Computed values

Compound, Symmetry, Case, Functional, Remark, Result, observed
Pd4AuAgSn4, Pm, +4.5% shear strain between [100] and [010], LAK, -, electronic density of states near the Fermi level (within about 0.2 eV) 0.303 states/eV per atom, -
PdAu3, C2/m, +2.4% biaxial strain in the (100) plane, GGA-PBE, -, cell volume per atom 17.6 Å3/atom, -
Pb2ZrTiO6, P4mm, "+1.6% biaxial strain in the (001) plane, other dimensions held", PET-OMAD-S+D3(BJ) (machine-learned potential), -, strain energy E_s 6.621 meV/atom; mean in-plane stress σ_∥ (positive = tensile) 4.886 GPa, -
ordered CdSe₀.₂₅S₀.₇₅, "P4̄3m, #215", -, GGA-PBEsol, -, m_e* 0.09 m_0, -
ScYAl2N4, P2/m, -, GGA-PBE, -, calculated E_gap 0.65 eV, -
ordered Ba₀.₅Ca₀.₅ZrO₃, "Amm2, #38", -, HSE06@PBE, -, calculated E_gap 5.27 eV, -
cubic BaZrO3, Pm-3m, +2% biaxial strain in the (111) plane, GW (G0W0@PBEsol), -, calculated minimum direct energy gap 4.639 eV, "unstrained BaZrO3 (cubic perovskite, Pm-3m): smallest direct gap = 4.89 eV (UV-visible transmittance)"
ScGeSbTe₄, "R3m, #160", "(0001) biaxial strain, ε = -2%", LDA, doubtful, electronic density of states near the Fermi level (within about 0.2 eV) 0.098 states/eV per atom, -